DFT results

Q: What does HSE06 give for KLuPo₂ (space group P6₃/mmc, no. 194)?
A: The computed band gap is 1.75 eV.

Task: estimate the r²SCAN result for CsSnI2Cl (space group P4/mmm).
Answer: computed band gap 0.47 eV

Q: What does r²SCAN+rVV10 give for CsNaCu₂Se₄ (space group P-42₁m, no. 113)?
A: The computed band gap is 0.80 eV.

Task: estimate the r²SCAN+rVV10 result for BiPoI (space group P3m1, no. 156).
Answer: computed band gap 0.97 eV

Task: estimate the HSE06 result for NaHoF₄ (space group P3, no. 143) (remark: 4f levels left out).
Answer: computed band gap 9.73 eV

Task: estimate the r²SCAN result for Y3Mn5Fe (space group P1).
Answer: computed band gap 0.00 eV

Q: What does r²SCAN give for BaHgF4 (space group I4/mcm)?
A: The computed band gap is 2.98 eV.

Q: What does r²SCAN give for NbReSi (space group P-62m, no. 189)?
A: The computed band gap is 0.00 eV.
Experiment gives NbReSi (Ima2) a band gap of 0 eV (a metal, no gap).

Q: What does HSE06 give for Zn2NCl (space group Pna21)?
A: The computed band gap is 3.61 eV.
Measurements on Zn2NCl (Pna21) find a band gap of 3.21 eV.

Task: estimate the r²SCAN+rVV10 result for K₂HgSe₂ (space group C2/m, no. 12).
Answer: computed band gap 2.07 eV

Task: estimate the r²SCAN result for Na₈ZrO₆ (space group R-3, no. 148).
Answer: computed band gap 3.44 eV

Task: estimate the DD-r²SCANH with spin-orbit coupling result for BaCd(CO3)2 (space group R-3c).
Answer: computed band gap 7.71 eV